DFT results

At the r2SCAN level, Ca6HfS8 (Fm-3m) shows a ρ of 3.11 g/cm3, an energy above the lowest-energy combination of other phases of -8 meV atom⁻¹ and a cohesive energy Ec of 5.17 eV atom⁻¹.
According to r2SCAN, NbVO5 (Pnma) has a magnetic moment per atom of 0.00 μ_B/atom.
According to r2SCAN, Mg3In2Se6 (C2/m) (temperature: 300) has a highest principal lattice thermal conductivity (LTC) at room temperature from an r2SCAN phonon BTE calculation of 1.38 W m⁻¹ K⁻¹, an average LTC at room temperature excluding isotope scattering, from r2SCAN Boltzmann transport calculations of 1.18 W m⁻¹ K⁻¹, a four-phonon contribution to the total scattering rate of heat-carrying phonons at room temperature (BTE, r2SCAN) of 9.2 %, a phonon mean free path at 50% cumulative lattice thermal conductivity at room temperature (BTE, r2SCAN) of 11.9 nm, a lattice thermal conductivity along the a axis at room temperature from the Boltzmann transport equation with r2SCAN of 1.12 W m⁻¹ K⁻¹ and a b-axis lattice thermal conductivity at room temperature from the Boltzmann transport equation with r2SCAN of 1.03 W m⁻¹ K⁻¹.
According to r²SCAN, intrinsic part, bands filled at 300 K, LaNbSi (P4/nmm) (remark: without its moments) has a σSH (r2SCAN, spin ∥ spin current) of 216 ħ/e S/cm and a spin Hall conductivity (r2SCAN) of 16 ħ/e S/cm.
At the r2SCAN level, Sn3WO6 (R3) shows a cell volume per atom of 16.2 Å3/atom.
At the HSE06+D3 level, PbBi2Se4 (R-3m) shows a magnetic moment per atom of 0.00 μ_B/atom.
At the vdW-DF-cx level, Bi4Te3S3 (R3m) shows a cell volume per atom of 29.5 Å3/atom.
At the r2SCAN level, Nb2CuAl3 (P4_332) shows a modulus of rigidity of 124 GPa and a Young's modulus of elasticity of 297 GPa.
According to r²SCAN+U with independent particles and HSE06's gap, at 589 nm, CuV2O6 (P-1) (gap: HSE06, wavelength: 589, thickness: 500) has a sub-direct-gap refractive index n(589 nm) of 2.29 and a double refraction at 589 nm (if that is longer than the direct-gap wavelength) of 0.252.
At the HSE06 level, BiSc3S6 (P2_1/m) shows a calculated smallest direct gap of 2.43 eV, a ρ of 4.27 g/cm3 and an energy above the lowest-energy combination of other phases of 49 meV atom⁻¹.
At the r2SCAN level, the (001) facet of Y4Ni2GaGe4 (C2/m) (spin-paired calculation) shows a surface energy per unit area of 1.27 J/m^2.
According to r2SCAN, Li8SiO6 (P6_3cm) has a magnetic moment per atom of 0.00 μ_B/atom.
At the HSE06 level, Na2ZnSi2O6 (C2/c) shows a calculated smallest direct gap of 5.53 eV.
According to Boltzmann equation in PET-MAD, on a structure that the potential relaxed and DFT didn't, Cu2ZnSiS4 (I-42m) (temperature: 300) has an off-diagonal share of the lattice thermal conductivity at room temperature in an MLIP-based BTE calculation of 2.82 %, a Γ_4ph/Γ_total of heat-carrying modes (300 K, BTE, ML potential) of 16.4 %, a phonon mean-free-path at a normalised accumulated thermal conductivity of 0.5 at room temperature (Peierls–Boltzmann equation, ML interatomic potential) of 118.4 nm, a κL along a at room temperature (MLIP, BTE) of 5.26 W m⁻¹ K⁻¹, a κL along b at room temperature (BTE, MLIP) of 5.26 W m⁻¹ K⁻¹ and a lattice thermal conductivity κL in the c direction at room temperature from the phonon BTE with a machine learning interatomic potential of 4.66 W m⁻¹ K⁻¹.
At the r²SCAN+rVV10 level, the (0001) facet of W5N6 (P6_3/mcm) shows a surface energy per unit area of 2.93 J/m^2.
According to r²SCAN, with independent particles, Ni2Ru (C2/m) has an extinction coefficient k of the film at 193 nm of 2.01, a n_film(193 nm) of 1.15 and a film thickness required to reach an optical density of 3 at 193 nm of 55 nm.
At the PBEsol, with the gap widened to HSE06's level, MgGa2SiN4 (I-42m) shows an ion-clamped dielectric constant (Eg increased to the HSE06 value) of 4.6 and a static dielectric constant ε0 with a scissor correction to the HSE06 gap of 9.0.
According to G0W0 with spin-orbit coupling, orthorhombic SrPbO3 (Pnma) has a calculated E_gap of 1.56 eV. As measured, it has a band gap of 1.76 eV (optical).
According to r2SCAN, the (101) facet of Hf6Sn2O (P4/mnc) has a surface energy per unit area of 1.27 J/m^2.
At the r²SCAN+U+rVV10 level, MnIBr3 (P2/c) shows a cell volume per atom of 38.5 Å3/atom.
At the r²SCAN, from the optical spectrum level, Mg2PdIn2 (I4/mmm) shows a free-carrier plasma energy of 8.04 eV.
At the r²SCAN+U level, BeFe2O4 (Pnma) shows a maximum local moment m_max of 3.98 μ_B, a net magnetization of 0.00 T and an energy of the lowest non-ferromagnetic order relative to the ferromagnetic state of -139 meV per magnetic atom.
According to r2SCAN, alpha-Ge3N4 has a cell volume per atom of 12.4 Å3/atom.
According to r2SCAN, Ru (Fm-3m) has a ρ of 12.38 g/cm3, an energy above the lowest-energy combination of other phases of 124 meV atom⁻¹, a cohesive energy Ec of 6.17 eV atom⁻¹ and an electronic DOS g(EF) of 1.05 per eV per atom. In the lab, Ru (hcp, P63/mmc) shows a cohesive energy of 160 kcal/mol (latent heat of sublimation). In the lab, Ru (hexagonal close packed, P63/mmc) shows a density of 12.2 g/cm³.